DFT results

| Compound | Space group | System | Theory | Average volume per atom [Å^3/atom] | observed |
|---|---|---|---|---|---|
| NaBiHf₂O₆ | No. 44 | -1% uniaxial strain along [001] | MACE-MPA-0 (machine-learned potential) | 13.4 | - |
| Cd4Hg3S6Se | R3m | at 4 GPa | r²SCAN | 24.6 | - |
| GaAl₂P₃ | No. 119 | -2% biaxial strain in the (001) plane | r²SCAN | 20.0 | - |
| NaInSe₂ | No. 166 | - | PET-MAD-S 1.6 (machine-learned potential) | 24.0 | volume = 23.79 Å³/atom (diffraction) |